GePbCSn (space group P-4m2), -1.6% biaxial strain in the (001) plane by PBE => relative change in the (001) interplanar spacing 2.003 %
MoWS4 (space group P-6m2), +0.5% biaxial strain in the (0001) plane by GFN1-xTB (tight binding) (remark: doubtful: it relaxed to a cell whose proportions differ from the given one's by over 8%) => volume 17 A^3/atom
Fe2PtPd (space group P4/mmm), spins alternating (110) planes by PBEsol => calculated bandgap energy 0.0 eV
LaLuAl2O6 (space group Imm2) by revTPSS => heat of formation -3.4 eV/atom
HfTiO4 (space group P-4m2), on the lattice of HfSnO4 by BLYP => mh* (harmonic average over directions) 1.554 m_e
B20 PtAl, at 8 GPa by LAK => volume 14 A^3/atom
LiNiO2 (space group P4/mmm) by SevenNet-0 (machine-learned potential) (remark: without LO-TO splitting) => highest-frequency Γ mode without LO–TO splitting 465 cm⁻¹; vs measured: LiNiO2 (R-3m): highest zone-centre phonon = 545 cm⁻¹ (powder, Raman scattering)
InAlPSb (space group R3m), +2% biaxial strain in the (0001) plane, other dimensions held by LDA => frequency of the lowest Γ-point optical mode (negative values denote imaginary frequencies) 53.83 cm⁻¹
rutile (TiO2), +0.75% uniaxial strain along [001] by GFN1-xTB (tight binding) => volume 9 A^3/atom; vs measured: unstrained TiO2 (P42/mnm): volume = 10.39 Å³/atom (diffraction)
MoTaN2 (space group P6_3/mmc) by MACE-MPA-0 (machine-learned potential) => frequency of the lowest Γ-point optical mode (negative values denote imaginary frequencies) 81.06 cm⁻¹
ReCoNiAl (space group P4mm) by PBEsol => volume 12 A^3/atom
D022 VPd3 (space group I4/mmm), -1.2% biaxial strain in the (001) plane by PET-OMat-S (machine-learned potential) => volume 14 A^3/atom; vs measured: unstrained VPd3 (I4/mmm): volume = 14.34 Å³/atom (diffraction)
PbB2GeO6 (space group R-3), -1.5% biaxial strain in the (0001) plane by PBEsol => volume 11 A^3/atom
PtTe2 (space group P-3m1) by PW91 (remark: doubtful) => mean magnitude of the group velocity on the Fermi surface 5.406 10⁵ m/s
In2PAs (space group Pm), +1% biaxial strain in the (001) plane by r²SCAN0 => calculated Eg^dir 1.658 eV
SnSSe (space group R3m), +1.6% uniaxial strain along [1-100] by LDA => energy difference ΔE with respect to the unstrained lattice 1.201 meV atom⁻¹, applied uniaxial stress (σ > 0 for tension) 1.052 GPa